Calculated properties

At the r²SCAN level, a (100)-oriented surface of BiAsS$_{3}$ in Pna2$_{1}$ (another cut) shows a surface energy of 0.33 J/m².

According to r²SCAN, the (110) surface of Li3Nd3W2O12 in Ia-3d has a surface energy of 1.04 J/m².

At the r2SCAN, against HSE06's band edges level, interstitial O in BaSr3Ti4O12 in I4mm shows a defect's acceptor level, above the valence-band top of 2.24 eV and a defect's deepest level, from the nearer band edge of 1.11 eV.

According to r²SCAN, Mg14AgIn in P4/mmm has a net magnetic moment of 0.00 μB per atom.

At the HSE06 level, AcGaO3 in Pm-3m shows a theoretical least direct gap of 5.04 eV.

At the r2SCAN+rVV10 level, HfTi$_{2}$O in Cmmm shows a shear modulus of 110 GPa and a Young's modulus of 270 GPa.

At the r2SCAN+U level, MgCoAs2O7 in P21/c shows a theoretical least direct gap of 3.12 eV.

According to r²SCAN, a neutral vacancy on the N sublattice (V$_\text{N}$) in chalcopyrite BeGeN$_{2}$ (N-rich) has a formation energy of 3.71 eV.

At the r²SCAN level, Ir$_{16}$ZnSi$_{15}$ in Cm shows a density of 13.22 g/cm³, an energy above competing phases of 16 meV/atom, a cohesive energy of 6.49 eV/atom and a states at Fermi level of 0.30 per eV per atom.

According to r²SCAN, CaZnSi$_{3}$O$_{8}$ in P$\bar{1}$ has a theoretical band gap of 4.83 eV.

According to r²SCAN, YHf$_{3}$BN$_{3}$ in Pm$\bar{3}$m has a net magnetic moment of 0.00 μB per atom.

At the HSE06 level, Be$_{2}$GeSiN$_{4}$ in Pc shows a volume of 8.7 Å³ per atom.

According to r2SCAN+rVV10, SC16 GaAs in Pa-3 has a volume of 20.8 Å³ per atom. When GaAs (F-43m) is measured, the volume is 22.59 Å³/atom (diffraction).

According to r2SCAN+rVV10, a (010)-oriented surface of YInTe$_{3}$ in Ama2 has a surface energy of 0.09 J/m².

According to the study of doping limits (r2SCAN, against HSE06's band edges), Ag$_{2}$BeSiS$_{4}$ in I$\bar{4}$ has a n-type doping limit below the conduction-band bottom of 1.67 eV and a p-type doping limit above the valence-band top of 0.20 eV.

According to r²SCAN, La$_{2}$Cu$_{3}$Zn$_{2}$ in Cmcm has a mean energy of a set of vacancies of 0.97 eV.